Calculated properties

With HSE06, we obtain for La3AuSiSe7 [P63] a calculated least direct gap of 2.42 eV, a calculated band gap with spin-orbit coupling of 2.11 eV and a calculated least direct gap with spin-orbit coupling of 2.38 eV.
Calculations on yttrium pentaborate [P2₁/c] with HSE06 yield a calculated least direct gap of 7.44 eV and a calculated band gap with spin-orbit coupling of 7.40 eV.
Calculations on CdO₆Ra₂Re [Fm3̄m] with HSE06 yield a calculated least direct gap of 1.37 eV.
Calculations on F₃IPb₂ [Cmcm] with HSE06 yield a calculated least direct gap of 3.92 eV, a calculated band gap with spin-orbit coupling of 3.42 eV and a calculated least direct gap with spin-orbit coupling of 3.46 eV.
Calculations on Ca2P2Se6 [R-3] with HSE06 yield a calculated least direct gap of 3.28 eV and a calculated band gap with spin-orbit coupling of 3.23 eV.
With r2SCAN, we obtain for BaO₆OsTe [P312] a calculated least direct gap of 0.25 eV and a calculated band gap with spin-orbit coupling of 0.00 eV.
With r2SCAN, we obtain for K₃LaNd₂O₆ [C2/m] (remark: 4f levels left out) a calculated least direct gap of 4.12 eV.
Calculations on P₄Rb₂Zn₅ [Cmcm] with HSE06 yield a calculated least direct gap of 2.08 eV and a calculated band gap with spin-orbit coupling of 1.56 eV.
With r2SCAN, we obtain for calcium silicon nitride [Pna2₁] a calculated least direct gap of 3.96 eV. In the lab, CaSiN2 (Pbca) shows an optical gap of 4.5 eV (at an unstated temperature, by diffuse reflectance).
With r2SCAN, we obtain for AsBeCsO₄ [Pna2₁] a calculated least direct gap of 4.99 eV.
With HSE06, we obtain for Ni2Co(PO4)2 [P21] a calculated least direct gap of 4.80 eV.
With HSE06, we obtain for Sr2CrSbO6 [I4/m] a calculated least direct gap of 3.54 eV and a calculated band gap with spin-orbit coupling of 3.49 eV.